Simulation summary

[DFT-PBEsol] TaCo2Al (Fm-3m), +1% biaxial strain in the (001) plane: crystal density = 10.44 g/cc, mean NN distance = 2.563 Å, distance from cobalt to the closest atom in its first coordination shell = 2.563 Å, longest Co–neighbour distance in the first coordination sphere = 2.563 Å, strain along the (001) plane normal = -0.991 %
[vdW-DF2] Sr₂Sc₂O₅ (P4/mmm): softest optical mode frequency at q = 0 (negative if unstable) = 27.45 cm⁻¹
[AM05] La2HfSn2 (Immm): electronic density of states near the Fermi level (within about 0.2 eV) = 0.903 states/eV per atom
[DFT (r2SCAN)] Ti₂MnIr₂PdGa₂ (P4̄m2): crystal density = 11.60 g/cc, mean NN distance = 2.603 Å, cell length a = 4.222 Å, unit-cell edge length c = 6.271 Å, average Ga-site bond length (14 nearest neighbors) = 2.804 Å
[DFT-PBEsol] ZrW₂VSi₄ (C2/m): crystal density = 8.518 g/cc, mean NN distance = 2.475 Å, cell length a = 8.811 Å, cell length b = 4.203 Å, unit-cell edge length c = 6.588 Å, β (conventional cell) = 96.03 degrees
[BEEF-vdW] M'-yttrium tantalate: theoretical smallest direct gap = 4.431 eV; vs lab value: YTaO4 (C2/c): optical gap 5.0 eV (single crystal, absorption edge from Tauc plots of polarized transmittance)
[DFT (r2SCAN)] Pt₅CuP (P4/mmm), biaxial ε∥ = +0.75%, (001) plane: electronic density of states near the Fermi level (within about 0.2 eV) = 0.751 states/eV per atom, E_strained − E_unstrained = 1.767 meV/atom, avg. in-plane stress (+ = tension) = 2.404 GPa
[DFT-PBEsol] VCoGe (Pnma), biaxial ε∥ = -1.6%, (001) plane (remark: doubtful: the average over energy may be far from the value at the Fermi level itself, and can even change the other way): electronic density of states near the Fermi level (within about 0.4 eV) = 0.908 states/eV per atom
[DFT (r2SCAN)] Ba₂Ag₂Zn₄GaPb (C2), -1.6% axial strain in the [010] direction: V/N = 23.9 A^3/atom
[DFT-PBEsol] Pb2ZrSnO6 (Pmm2), +1% biaxial strain in the (001) plane: V/N = 14.3 A^3/atom
[LDA (VWN)] CrPt₉Ag₂ (P4/mmm), spin polarization neglected (remark: doubtful: it includes the strain energy of another functional's geometry): ΔE vs. ferromagnetic start = 172.9 meV per Cr atom
[rVV10] C2N2Se (Cmce), at 8 GPa: theoretical Eg = 2.42 eV